- Ce2N2BrCl (P4mm): r²SCAN density 5.91 g/cm³, energy relative to competing phases 8 meV/atom, energy of cohesion 5.41 eV atom⁻¹
- CuGaSe2 doped to 10^20.2 cm⁻³ with zinc and prepared at a growth temperature of 950 °C, a copper share of 1 and an anion share of 1: VASP (PBEsol with hybrid band edges) log10 of the free hole concentration p in cm⁻³ 18.56, log₁₀(compensating charge density/cm⁻³) 20.57, supersaturation of the dopant -0.443 eV
- NaLiTiF6 (P312): r2SCAN+rVV10 splitting between the top two valence bands at the VBM 0.17 eV, minimum interband spacing to the next-higher band over near-edge electron states 0.00 eV, smallest separation ΔE_min to the next band for near-edge hole states 0.00 eV
- intermetallic Lu3Y2Pt2Sn (I-42m): r²SCAN E_f -1.0 eV atom⁻¹
- BaCu2S2 (I4/mmm): r²SCAN E_f -1.1 eV atom⁻¹
- MgAl2O4 spinel (Fd-3m): HSE06 calculated smallest direct gap 7.19 eV
- NiAs-type vanadium phosphide (P6_3/mmc): r²SCAN average volume per atom 14 Å^3/atom [experiment: volume 13.62 Å³/atom (diffraction)]
- intermetallic KAcPb2 (Fm-3m): r2SCAN+rVV10 average volume per atom 35 Å^3/atom
- HfCu2As2 (P-3m1): r2SCAN+rVV10 E_f -0.5 eV atom⁻¹
- Co2TiGe (Fm-3m): r²SCAN net magnetization 0.5 μB per atom [experiment: saturation moment per atom 0.485 μB (L2_1 Heusler, 5 K, SQUID magnetometry)]
- intermetallic MgPdZn2 (I4/mmm): r²SCAN net magnetization 0.0 μB per atom
- SiH3(NR₂) with R = CC(F)(F)F at 200 °C: our DFT code (PBE-D3) transition state energy ETS on the oxide surface 0.56 eV, energy change for the reaction on oxide -0.56 eV, log₁₀ of the oxide selectivity S_oxide 0.74, log₁₀(fraction of the slower surface coated) -0.37